Computed values

When triclinic Na4FeO4 (sodium ferrate(IV)) (space group P-1) is calculated with r2SCAN, the maximum spin moment within an atomic sphere is 2.84 μB. When it is measured, the ordered moment is 3.36 μB (for Fe, give or take 0.12, at 2 K, by neutron diffraction, on a powder).
We ran r2SCAN on rhombohedral Lu3Pd4 (space group R-3) and found that its Lu-site V_zz is -6.54 ×10²¹ V/m², its EFG asymmetry (Lu) is 0.33, its Lu quadrupolar coupling magnitude is 552 MHz and its highest ν_NQR(Lu) is 117 MHz.
When rhombohedral PtSi (platinum silicide) (space group R-3m) is calculated with r2SCAN, the modulus of rigidity (G) is 33.3 GPa, the Young's modulus E is 93.9 GPa, the Poisson's ratio ν is 0.41, the ρ is 11.5 g/cc, the bulk modulus B is 172 GPa and the universal elastic anisotropy index is 9.8. Experimentally, PtSi (MnP type, Pnma) has a density of 12.4 g/cm³.
When tetragonal UMn2Ge2 (space group I4/mmm) is calculated with r2SCAN, the theoretical energy gap including spin-orbit interaction is 0.00 eV. In the lab, it shows a band gap of 0 eV (ThCr2Si2 type, a metal, no gap).